Computed values

In experiments on unstrained TiH2 (Fm-3m), the volume is 7.42 Å³/atom (diffraction). According to GGA-PBE, cubic TiH2 (-2.25% biaxial strain parallel to (110)) has a volume of 7.1 Å³/atom.